DFT results

Hf₂CN₄ (P3̄m1, trigonal), -1% uniaxial deformation along [0001] / PBEsol / volume: 12.1 Å3/atom
PtNb₂Ti (Ama2, orthorhombic) / PBEsol / volume: 16.4 Å3/atom
CdBeSe₂ (Pmc2₁, orthorhombic) / PBEsol / volume: 21.9 Å3/atom
LaTlF₄ (P4/mmm, tetragonal) / r2SCAN / volume: 18.3 Å3/atom
AlGaZn₃ (P6₃mc, hexagonal) / PBEsol / volume: 15.2 Å3/atom
Zn₃Cd₂Se₃Te₂ (R3m, rhombohedral), biaxially strained by +0.5% in the (112̄0) plane / Stillinger-Weber (force field) / volume: 27.0 Å3/atom
HfAgRbF₆ (P312, trigonal) / HSE06 / volume: 20.8 Å3/atom
defect chalcopyrite Al₂CdSe₄ / r2SCAN / volume: 26.1 Å3/atom; vs experiment: volume = 25.20 Å³/atom (diffraction)
Mg2C (Fm-3m), +3% biaxial strain in the (001) plane / r2SCAN+D4 / volume: 14.0 Å3/atom
ordered Sr₀.₇₅Ca₀.₂₅O (Pm3̄m, cubic), -1% uniaxial deformation along [001] / r2SCAN / volume: 16.4 Å3/atom
NiHf₃ (P4/mmm, tetragonal) / OFR2 / volume: 18.3 Å3/atom
Pt₃Rh (Pm3̄m, cubic) / AM05 / volume: 14.6 Å3/atom
Sb₄Se₃ (R3̄m, rhombohedral), -1% uniaxial deformation along [11̄00] / rev-vdW-DF2 / volume: 29.2 Å3/atom
Bi₂SrBaCs₂ (P4̄m2, tetragonal) / PBE0+SOC / volume: 53.3 Å3/atom
Mg2ScZn6 (P6/mmm) / SevenNet-l3i5 (machine-learned potential) / volume: 17.4 Å3/atom
ordered SiSe₁.₅S₀.₅ (Fmm2, orthorhombic) / PET-OMAD-S (machine-learned potential) / volume: 19.0 Å3/atom
LiAg₂SbTe₄ (I4̄2m, tetragonal) / PBEsol / volume: 32.1 Å3/atom
Zr₂HfBC (C2/c, monoclinic) / HSE12s / volume: 16.1 Å3/atom
AgKCsSb (P2₁/m, monoclinic), biaxially strained by -1.2% in the (001) plane / MACE-MPA-0 (machine-learned potential) / volume: 38.9 Å3/atom
SrCuBiF (P4/nmm) / r2SCAN / volume: 21.7 Å3/atom
HfZr3CN2 (Imm2) / r2SCAN+SOC / volume: 14.0 Å3/atom
CdAg₂GeS₂Te₂ (C2, monoclinic) / PBEsol / volume: 26.2 Å3/atom
Ru₂MnNb (P4/mmm, tetragonal) / MACE-MPA-0 (machine-learned potential) / volume: 14.9 Å3/atom
SnSSe (I4₁md, tetragonal), +1.5% uniaxial deformation along [110] / PBEsol / volume: 24.9 Å3/atom